Calculated properties

[optB86b-vdW] Rh (Fm3̄m): rigidity modulus μ of the isotropic aggregate = 162 GPa, E_iso = 406 GPa, isotropic Poisson ratio ν = 0.256, C11 = 439 GPa, C12 = 197 GPa, C13 = 197 GPa; vs lab value: shear modulus 153 GPa, Young's modulus 379 GPa (fcc), Poisson's ratio 0.26 (fcc, 293 K), C11 413 GPa (single crystal), C12 193.5 GPa (single crystal, 300 K)
[r2SCAN+D4] sinoite (Si₂ON₂): rigidity modulus μ of the isotropic aggregate = 102 GPa, E_iso = 241 GPa, isotropic Poisson ratio ν = 0.188, C11 = 315 GPa, C12 = 70.0 GPa, C13 = 46.6 GPa; vs lab value: shear modulus 100 GPa (ceramic, 99.6% dense), Young's modulus 220 GPa (ceramic, hot-pressed), Poisson's ratio 0.2 (ceramic, hot-pressed)
[r2SCAN+rVV10] B2 RuAl (Pm3̄m): rigidity modulus μ of the isotropic aggregate = 119 GPa, E_iso = 303 GPa, isotropic Poisson ratio ν = 0.277, C11 = 354 GPa, C12 = 163 GPa, C13 = 163 GPa; vs lab value: shear modulus 106 GPa (polycrystal, experimental column of Table 8), Young's modulus 267 GPa (B2), Poisson's ratio 0.28 (polycrystal, experimental column of Table 8)
[r2SCAN+D4] MnB4 (P21/c): rigidity modulus μ of the isotropic aggregate = 268 GPa, E_iso = 613 GPa, isotropic Poisson ratio ν = 0.142, C11 = 565 GPa, C12 = 84.8 GPa, C13 = 112 GPa
[DFT (PBE)] Ca2Fe2O5 (Pnma): rigidity modulus μ of the isotropic aggregate = 49.1 GPa, E_iso = 130 GPa, isotropic Poisson ratio ν = 0.320, C11 = 183 GPa, C12 = 87.9 GPa, C13 = 83.7 GPa
[AM05] Ni₂SiO₄ (Fd3̄m): rigidity modulus μ of the isotropic aggregate = 88.9 GPa, E_iso = 235 GPa, isotropic Poisson ratio ν = 0.319, C11 = 347 GPa, C12 = 150 GPa, C13 = 150 GPa; vs lab value: shear modulus 106 GPa (spinel, single crystal, 298 K), C11 366 GPa (spinel, single crystal, 298 K), C12 155 GPa (spinel, single crystal, 298 K); Ni2SiO4 (olivine, Pnma): Poisson's ratio 0.29 (single crystal, 298 K, Hill average of single-crystal constants, Brillouin scattering)
[rVV10] CuAs2O4 (P42/mbc): rigidity modulus μ of the isotropic aggregate = 9.98 GPa, E_iso = 27.4 GPa, isotropic Poisson ratio ν = 0.372, C11 = 36.0 GPa, C12 = 33.0 GPa, C13 = 20.1 GPa
[optB88-vdW] Bi2ZnB2O7 (Pba2): rigidity modulus μ of the isotropic aggregate = 46.2 GPa, E_iso = 120 GPa, isotropic Poisson ratio ν = 0.303, C11 = 169 GPa, C12 = 68.2 GPa, C13 = 69.2 GPa
[DFT (PBE)] orthorhombic CaZrO3 (Pnma): rigidity modulus μ of the isotropic aggregate = 86.9 GPa, E_iso = 218 GPa, isotropic Poisson ratio ν = 0.257, C11 = 285 GPa, C12 = 83.5 GPa, C13 = 106 GPa; vs lab value: Young's modulus 180 GPa (ceramic)
[hybrid DFT (HSE06)] spinel FeV₂O₄: rigidity modulus μ of the isotropic aggregate = 59.4 GPa, E_iso = 161 GPa, isotropic Poisson ratio ν = 0.353
[revPBE+D3] KTP-type RbTiO(PO₄): rigidity modulus μ of the isotropic aggregate = 49.6 GPa, E_iso = 124 GPa, isotropic Poisson ratio ν = 0.246, C11 = 150 GPa, C12 = 39.7 GPa, C13 = 44.2 GPa
[optB88-vdW] matlockite-type PbBrF: rigidity modulus μ of the isotropic aggregate = 17.6 GPa, E_iso = 46.7 GPa, isotropic Poisson ratio ν = 0.326, C11 = 76.5 GPa, C12 = 40.7 GPa, C13 = 37.1 GPa
[hybrid DFT (HSE06)] InNbO₄ (P2/c): rigidity modulus μ of the isotropic aggregate = 69.7 GPa, E_iso = 186 GPa, isotropic Poisson ratio ν = 0.334, C11 = 276 GPa, C12 = 151 GPa, C13 = 157 GPa
[HSE06+D3] filled skutterudite CeFe₄P₁₂ (Im3̄): rigidity modulus μ of the isotropic aggregate = 158 GPa, E_iso = 367 GPa, isotropic Poisson ratio ν = 0.163, C11 = 409 GPa, C12 = 67.6 GPa, C13 = 67.6 GPa
[PBE+D3] rock-salt NaBr (Fm3̄m): rigidity modulus μ of the isotropic aggregate = 13.6 GPa, E_iso = 34.1 GPa, isotropic Poisson ratio ν = 0.258, C11 = 51.8 GPa, C12 = 9.3 GPa, C13 = 9.3 GPa; vs lab value: shear modulus 11.6 GPa, Young's modulus 29 GPa, Poisson's ratio 0.264 (isotropic average of measured elastic constants), C11 38.7 GPa (rock-salt, single crystal, 293 K), C12 9.7 GPa (rock-salt, single crystal, 293 K)
[DFT (r2SCAN)] ZrB₁₂ (Fm3̄m): rigidity modulus μ of the isotropic aggregate = 217 GPa, E_iso = 500 GPa, isotropic Poisson ratio ν = 0.152, C11 = 450 GPa, C12 = 134 GPa, C13 = 134 GPa; vs lab value: C11 443 GPa (low-temperature measurement), C12 129 GPa (low-temperature measurement)